Calculated properties

| Formula | Space group | Case | Method | Remark | Result | expt. |
|---|---|---|---|---|---|---|
| Na2Pd6P | Fm-3m | - | DFT (r2SCAN) | - | magnetization M 0.00 μB per atom | - |
| Ca3Ag2Sn3 | Cmcm | - | DFT (r2SCAN) | - | bulk modulus K 51 GPa | - |
| Ba4SrO5 | R-3m | - | DFT (r2SCAN) | - | shear modulus 40 GPa; E 103 GPa | - |
| orthorhombic bismuth orthoniobate | - | - | r²SCANh | - | average volume per atom 13.9 Å3/atom | volume = 13.83 Å³/atom (diffraction) |
| RaCa2O3 | P-3m1 | - | hybrid DFT (HSE06) | - | calculated min. direct gap 3.87 eV | - |
| TiMo3 | Immm | - | DFT (r2SCAN) | - | bandwidth of hyperbolic dispersion 0.00 eV; chroma in the L*a*b* color space 2; CIELAB L* 83; a* 1; CIELAB b* 2; smallest principal plasma frequency ħω_p 5.45 eV | - |
| Dy4Se3 | R-3m | - | DFT (r2SCAN) | - | ħω_p (r²SCAN) 2.44 eV; r2SCAN resistivity of a square wire of width 8 nm at 300 K 104.4 micro-ohm cm; phonon-limited resistivity at 77 K from the Ziman formula (r2SCAN) 17.49 micro-ohm cm; Drude scattering time τ at 300 K 10.0 fs; r2SCAN phonon-limited TCR at 300 K 0.344 % per K; ρ_max/ρ_min over crystal directions in r2SCAN 2.07 | - |
| SnGe2Si | I-42d | - | hybrid DFT (HSE06) | - | HSE06 lattice thermal conductivity in the a direction at 300 K from the phonon BTE 31.35 W m-1 K-1; bb component of the lattice thermal conductivity tensor at 300 K (BTE with HSE06 force constants) 31.35 W m-1 K-1; lattice thermal cond. κ_latt ∥ c (T = 300 K, HSE06, Boltzmann eq.) 27.12 W m-1 K-1; mean free path above which phonons carry half of the heat at 300 K (Boltzmann transport, HSE06) 438.9 nm; mean lattice contribution to the thermal conductivity at 300 K with all elements monoisotopic (Boltzmann equation, HSE06) 34.28 W m-1 K-1; 4-phonon scattering normalised by total scattering for heat-transporting modes at 300 K (phonon Boltzmann equation, HSE06 hybrid DFT) 8.5 % | - |
| Fe2Al4O9 | P-3c1 | - | DFT (r2SCAN) | - | largest atom-resolved magnetic moment 3.88 μB; magnetization 0.00 T; energy change from FM to the most stable non-FM ordering -16 meV per magnetic atom | - |
| CdGa4As4S | Cm | gap: own, wavelength: 589, thickness: 500 | r²SCAN with independent particles and r²SCANh's gap, where absorption reaches 1 per μm | - | optical absorption edge taken at α = 1 μm⁻¹ 1.61 eV | - |
| Sc5Si2Se2 | Cmce | - | DFT (r2SCAN) | - | formation enthalpy -1.25 eV atom⁻¹ | - |
| SBTi (SrBi4Ti4O15) | Cmc21 | - | r²SCAN+rVV10 | - | crystallographic density Dx 7.48 g/cm^3; ΔE vs. competing phases 3 meV/atom; E_coh 5.70 eV atom⁻¹ | density = 7.4456 g/cm³ (orthorhombic, four-layer bismuth layer structure, ceramic, X-ray density, X-ray diffraction) |
| MgZrN2 | I41/amd | - | a calculation of effective masses (r²SCAN on HSE06's structure, without spin-orbit coupling) | - | energy separation between the CBM and the opposite-spin conduction band edge 0.00 eV; vertical energy gap from the conduction band edge to the next band up 2.23 eV; minimum VB1–VB2 splitting over states near the VBM 0.00 eV; lowest hole effective mass in any crystal direction 0.48 mₑ; largest principal effective mass of holes 1.03 mₑ; energy separation between the VBM and the opposite-spin valence band edge 0.00 eV | - |
| 2H beta-cuprous thiocyanate | - | - | hybrid DFT (HSE06) | - | magnetization M 0.00 μB per atom | - |
| CaCoZr(PO4)3 | R3c | - | r²SCAN+U | - | average volume per atom 13.4 Å3/atom | - |
| TaMo3 | Immm | (110) surface plane | DFT (r2SCAN) | - | surface formation energy 3.24 J/m^2 | - |
| TiTaO4 | I41md | - | r²SCAN+U | - | average volume per atom 11.4 Å3/atom | - |
| Mg3V2O8 | Cmce | - | HSE06, without spin-orbit coupling | - | calculated bandgap of the photodiode absorber 4.96 eV | - |
| AgZnGaTe3 | P-4 | (103) surface plane | r²SCAN+rVV10 | may be polar | surface formation energy 0.45 J/m^2 | - |
| NdRhGe3 | I4mm | - | DFT (r2SCAN) | - | average volume per atom 19.4 Å3/atom | - |
| ZrAsTe | Immm | - | r²SCAN+rVV10 | - | formation enthalpy -1.04 eV atom⁻¹ | - |
| ZnBe2Se3 | Cc | - | r²SCAN, static, by perturbation theory | - | largest static nonlinear optical coefficient d for parallel polarisations 9.67 pm/V; powder-averaged static SHG coefficient 6.88 pm/V | - |
| Sr2Ni5Zn5 | Cmmm | (201) surface, no spin | DFT (r2SCAN) | - | surface formation energy 1.23 J/m^2 | - |
| Ca3Pt7Si4 | C2/m | compare: mixture | DFT (PBEsol) | - | volume V from the PBE functional revised for solids (PBEsol) 16.60 Å3/atom; E_form at the PBEsol level -0.965 eV atom⁻¹ | - |
| PtCu3 | Pm-3m | - | DFT (r2SCAN) | - | average volume per atom 12.5 Å3/atom | - |
| SrGaTaO5 | C2/c | - | hybrid DFT (HSE06) | - | calculated band-gap energy 5.25 eV | - |
| AgMg2AlTe4 | I-4 | - | DFT (r2SCAN) | - | bulk modulus K 42 GPa | - |
| Sr2Ga2S5 | P-3m1 | - | TASK | - | TASK-calculated energy separation between the lowest direct gap and the fundamental gap 0.00 eV | - |
| fluorite-type PtGa2 | Fm-3m | (211) surface plane | DFT (r2SCAN) | - | vacuum work function 4.45 eV | - |
| Mn5O8 | C2/m | start: r²SCAN | spin-polarised G0W0 from r²SCAN | - | energy of the lowest unoccupied d state above the CBM (G0W0 from r2SCAN) 0.00 eV | - |
| V6SiC3 | P21/m | - | DFT (PBEsol) | - | crystallographic density Dx 5.78 g/cm^3; ΔE vs. competing phases 85 meV/atom; DOS(EF) 0.58 per eV per atom | - |
| Sr12Co10O27 | P1 | - | r²SCAN+U | - | formation enthalpy -2.18 eV atom⁻¹ | - |